First-principles data

AlB6N4P3 (R3m), +1.5% biaxial strain in the (0001) plane
functional: GFN1-xTB (tight binding)
volume: 9.5 Å³/atom

In2SSnTe2 (P3m1, #156)
functional: LDA
volume: 26.7 Å³/atom

LiGaSe2 (I-42d)
functional: MACE-MPA-0+D3(BJ) (machine-learned potential)
volume: 22.8 Å³/atom
lab value: LiGaSe2 (Pna21): volume = 22.98 Å³/atom (diffraction)

MgCdTe2 (Pmc21)
functional: LDA
volume: 33.0 Å³/atom